Formula, Symmetry, Case, expt., Functional, Result
Co3Ga3Ge, R-3m, "neutral Co antisite on the Ge site, supercell size: 28 atoms", -, DFT (r2SCAN), density of states within about 0.4 eV of the Fermi level 0.438 states/eV per atom; spin polarisation near the Fermi level 3.65 %; net spin moment of the cell 8.661 μB; largest spin moment on one atom 1.978 μB
RuB2, Pmmn, -, volume 8.97 Å³/atom (diffraction), hybrid DFT (HSE06), volume 9 Å³ per atom
RuAl2, I4/mmm, "Be substituting for Al, 1 in 18", -, DFT (PBEsol), calculated gap between filled and empty levels 0.000 eV
CdHg4Te5, I-4m2, -, "Hg0.8Cd0.2Te (alloy, F-43m): band gap 0.16 eV (298 K, optical absorption)", DFT (r2SCAN), calculated band gap 0.0 eV
Ni4ZnAl3 (110) surface, P4/mmm, film thickness 8.1 Å, -, HSE12, calculated band gap 0.0 eV
La2PtGe3, Pmm2, "Sr atom occupying a La lattice site (next to 8 Ge and 4 Pt), 1 out of 8", -, DFT (r2SCAN), substitution energy 0.7 eV
PtNi4CuAl6, P4mm, "neutral vacant Ni site (site 3 of 4), supercell size: 24 atoms", -, DFT (r2SCAN), density of states within about 0.4 eV of the Fermi level 0.339 states/eV per atom
YSc2InN, P4/mmm, "neutral vacant In site, supercell size: 30 atoms", -, DFT (r2SCAN), mean outward shift of the defect site's first shell of neighbours 0.009 Å; largest shift of a host atom 0.186 Å